r²SCAN gives the Li-Sc-Zn-Al compound Li4ScZn12Al12 (I-43m) an average volume per atom of 15 A^3/atom. PBEsol gives the lanthanum copper phosphide La3Cu3P4 (I-43d) an average volume per atom of 19 A^3/atom. r²SCAN+rVV10 predicts that Be5ZnAs2Se3 (I-4m2) has an average volume per atom of 17 A^3/atom. r²SCAN predicts that Sm2GeO5 (C2/c) has an average volume per atom of 15 A^3/atom. r²SCAN gives wurtzite lithium chloride an average volume per atom of 20 A^3/atom. In the lab, LiCl (Fm-3m) shows a volume of 17.00 Å³/atom (diffraction). r²SCAN gives Ca2Pb3Si3O11 (P-6) an average volume per atom of 15 A^3/atom. r²SCAN+U gives ordered Zr0.5Ti0.5O2 (I4_1/amd) an average volume per atom of 12 A^3/atom. r²SCAN+U predicts that CdZn3Ni4Pd2Pt2O16 (C2) has an average volume per atom of 11 A^3/atom. r²SCAN+U gives sodium trititanate (P2_1/m) an average volume per atom of 12 A^3/atom. In experiments on it, the volume is 12.16 Å³/atom (diffraction). r²SCAN predicts that the Mg-Mn-Pt compound MgMnPt (P4/nmm) has an average volume per atom of 16 A^3/atom. r²SCAN+U gives KBa2FeGe2O8 (P-3m1) an average volume per atom of 15 A^3/atom. vdW-DF-cx predicts that the indium tin telluride In2Sn2Te3 (R-3m) has an average volume per atom of 31 A^3/atom.